DFT results

- (100)-oriented MnGaSn surface (P4/nmm), 10.1 Å slab: DFT-LDA surface energy 1.3 J/m^2
- SiO2 (P6422): DFT (PBEsol) enthalpy of formation -2.9 eV/atom [measured: SiO2 (P3121): formation enthalpy = -3.147 eV/atom (298 K, Kubaschewski thermochemical tables)]
- Ge4TeS3, freestanding sheet: PBE0@PBE calculated energy band gap 2.4 eV
- HfVO4 (P21/c): r2SCAN meta-GGA (remark: doubtful: it includes the strain energy of another functional's geometry) enthalpy of formation -3.1 eV/atom
- YScN2 (P4/mmm), (110) surface, 7.1 Å film: r²SCAN+rVV10 ionization potential 3.4 eV
- Ge2SSe3, neutral Se vacancy (site 3 of 3) in a sheet, 36-atom cell: PBE+D3 (remark: doubtful) workfunction 5.2 eV
- 1T-HfS2, freestanding sheet, 3 monolayers: r2SCAN meta-GGA ionization potential 6.6 eV
- vacancy-ordered double perovskite Cs2SnCl6 (Fm-3m), (111) surface, 11.9 Å film: HSE06@PBE calculated energy band gap 4.2 eV [measured: bulk Cs2SnCl6 (vacancy-ordered double perovskite, Fm-3m): band gap = 3.9 eV]
- (11-20)-oriented InGaN2 surface (P3m1), 5.0 Å slab: PBE+D4 CBM depth below vacuum 4.6 eV
- Li3Sb (Fm-3m), neutral interstitial H, Sb-rich case, periodic cell with 32 atoms: DFT-LDA E_form 1.0 eV
- fcc In, substitutional Cd dopant, substitution level 1/27: optB86b-vdW (remark: doubtful: it includes the strain energy of another functional's geometry) substitutional energy 0.1 eV
- (110)-oriented PdNiSi2 surface (P4mm), 4.6 Å slab: DFT (PBEsol) average nearest-neighbour interatomic distance 2.340 Å, film thickness (nucleus to nucleus) 2.574 Å, minimum atomic pair distance r_min 2.263 Å
- InGaAlAs3 (Imm2), (010) surface, 4.1 Å film: PBE0@PBE calculated energy band gap 2.8 eV
- ScAlO3 (R3m): DFT (PBEsol) enthalpy of formation -3.4 eV/atom
- (110)-oriented tetragonal WSi2 surface (I4/mmm), 9.1 Å slab: DFT (PBE) average nearest-neighbour interatomic distance 2.535 Å, film thickness (nucleus to nucleus) 6.969 Å, minimum atomic pair distance r_min 2.509 Å
- (0001)-oriented Y2O3 surface (R-3c), 7.6 Å slab: optB86b-vdW (remark: doubtful: it includes the strain energy of another functional's geometry) surface energy 1.6 J/m^2 [measured: Y2O3 (cubic, Ia-3): mean surface energy = 1.66 J/m² (surface enthalpy)]
- (11-20)-oriented Al5P3Sb2 surface (R3m), 8.2 Å slab: DFT (PBE) average nearest-neighbour interatomic distance 2.420 Å, film thickness (nucleus to nucleus) 7.361 Å, minimum atomic pair distance r_min 2.334 Å
- 3R-MoSSe (R3m), freestanding sheet, 3 monolayers: rVV10 calculated energy band gap 0.4 eV [measured: MoSSe (P3m1): optical gap = 1.78 eV (film, 1 layer, 0 K, photoluminescence of the neutral exciton)]
- CaMgS2 (R-3m), In at the Mg position, substitution level 1/7: DFT (PBEsol) unit cell dimension a 3.860 Å, c lattice constant 18.80 Å, average nearest-neighbor distance at the 6-coordinate dopant site 2.767 Å, atomic volume change ΔΩ/Ω_0 2.135 %
- V2SeS (Pmmn): DFT (PBEsol) near-Fermi-level density of states (DOS, window half-width ≈ 0.2 eV) 0.863 states/eV per atom
- (001)-oriented GeSiO4 surface (C2), 12.7 Å slab: HSE06@PBE calculated energy band gap 4.8 eV
- HfGe2TiO8 (C222): MACE-MPA-0 (machine-learned potential) average volume per atom 12 Å^3/atom
- (100)-oriented SrCu2O3 surface (Pmmn), 8.0 Å slab: DFT (PBE) CBM depth below vacuum 4.2 eV
- Sn3Ge4Si2C (Cm): MACE-MPA-0 (machine-learned potential) polycrystalline longitudinal sound velocity 4.381 km/s, v_t (polycrystal) 2.316 km/s, Debye temperature from elastic constants 270.0 K
- (11-20)-oriented LaYO3 surface (P3m1), 5.7 Å slab: PBE0@PBE calculated minimum direct energy gap 4.872 eV
- α-Pt2Si: DFT (PBEsol) near-Fermi-level density of states (DOS, window half-width ≈ 0.2 eV) 0.254 states/eV per atom, mean Fermi speed 10.45 10⁵ m/s
- In2PAs (P-4m2), Si at the As position, substitution level 1/8: DFT (PBE) unit cell dimension a 4.286 Å, c lattice constant 6.073 Å, average nearest-neighbor distance at the 4-coordinate dopant site 2.584 Å, atomic volume change ΔΩ/Ω_0 -0.383 %
- SnGe3Si2N8 (Pm), vanadium at the Ge position (site 1 of 3), substitution level 1/6: DFT (PBE) unit cell dimension a 8.089 Å, b-axis lattice constant 3.115 Å, c lattice constant 8.192 Å, average nearest-neighbor distance at the 4-coordinate dopant site 1.874 Å, atomic volume change ΔΩ/Ω_0 0.742 %
- WMo2Si6 (C222): DFT (PBE) (remark: doubtful: it includes the strain energy of another functional's geometry) enthalpy of formation -0.4 eV/atom
- α-LiAlO2 (R-3m): DFT (PBEsol) enthalpy of formation -2.8 eV/atom [measured: LiAlO2 (P41212): formation enthalpy = -1190 kJ/mol (298 K, Kubaschewski's thermochemical tables)]
- (11-20)-oriented FeCo2 surface (P-6m2), 7.3 Å slab: r2SCAN meta-GGA near-Fermi-level density of states (DOS, window half-width ≈ 0.2 eV) 0.683 states/eV per atom, spin polarization around the Fermi energy -56.28 %, largest atomic spin magnetic moment 3.123 μ_B
- (100)-oriented BaH2 surface (Pnma), 13.3 Å slab: DFT (PBEsol) CBM depth below vacuum 2.0 eV